[r2SCAN meta-GGA] La2AgIn8 (P4/mmm), interstitial In: E_bind (single In interstitial) = -0.12 eV, V(host + one In atom) − V(host) = 24.4 Å³, change in the cell's net magnetic moment due to a single indium interstitial = 0.00 μ_B
[a Pourbaix diagram (r2SCAN, with tabulated energies of ions and oxides)] Ga2 O6 Sr3 (I4/mmm), pH: 7: ΔG_pbx (pH 7, 1.23 V) = 0.47 eV per atom, fraction of non-O, non-H atoms dissolved or released as gas at pH 7 and 1.23 V = 60 %, PBR based on oxygen-containing solid products (pH 7, 1.23 V) = 0.4
[r2SCAN+rVV10, for its lowest face] Pb1 Sn3 (P-4m2): surface formation energy per unit area = 0.61 J/m², WF = 4.19 eV
[r2SCAN meta-GGA] Pt9Cu3B5 (P-62m), (11-21) surface: surface energy per unit area = 1.61 J/m²
[r2SCAN meta-GGA] N3 Ti4 Zn1 (P6_3/mmc), interstitial chlorine atom (Cl_i) (remark: with the framework broken): E_bind (single Cl interstitial) = 0.80 eV
[the study of a defect (r2SCAN, against HSE06's band edges)] CdZnGe2P4 (I-4), interstitial Al: formation energy of the defect with the Fermi level at mid-gap, under growth conditions that favour it = 3.86 eV, interstitial E_f at E_F = E_g/2 (elemental chemical potential) = 2.69 eV
[r2SCAN meta-GGA] Ge4 Ni4 Zr3 (Immm): modulus of rigidity (G) = 96 GPa, E = 242 GPa
[r2SCAN meta-GGA] (001) Al1 Ta3 surface (Cmcm): work function φ = 4.89 eV